CdPt4U in F-43m, no. 216 by r2SCAN (remark: not the ground state) → DOS near EF (about ±0.2 eV) 1.279 states/eV per atom, spin polarization P close to the Fermi level 73.85 %, maximum spin magnetic moment on a single atom 2.225 μ_B
C4H4I2HgN2 in C2/c by HSE06+D3(BJ) → electron effective mass 0.58 m_0
KCO2H in Cmcm, no. 63, +2% (100) biaxial strain, out-of-plane dimension fixed by r²SCANh → calculated band-gap energy 5.82 eV
SnSiC4As8 in P-43m, no. 215 by PBEsol → average volume per atom 76.6 Å³ per atom
A15 niobium-germanium by PBEsol → cell length a 5.102 angstrom, D_calc 8.786 g/cm3, ⟨dNN⟩ 2.626 angstrom [observed: a = 5.174 Å (A15, neutron-irradiated to 3.4e19 n/cm2, order parameter 0.46), density = 8.47 g/cm³ (β-W type, X-ray density)]
Au4V in I4/m, no. 87, parallel spin alignment by PBEsol → DOS near EF (about ±0.4 eV) 0.809 states/eV per atom, spin polarization P close to the Fermi level 66.88 %, maximum spin magnetic moment on a single atom 1.600 μ_B [observed: Au4V (I4/m): ordered moment = 1 μB (for V, pulsed-field magnetization)]
Pu4BiSb3 in Pm-3m by PBEsol (remark: doubtful) → ΔEf -0.64 eV/atom
Sc2S2Se in R-3m, no. 166 by PET-OMAD-S+D3(BJ) (machine-learned potential) → ΔEf -1.91 eV/atom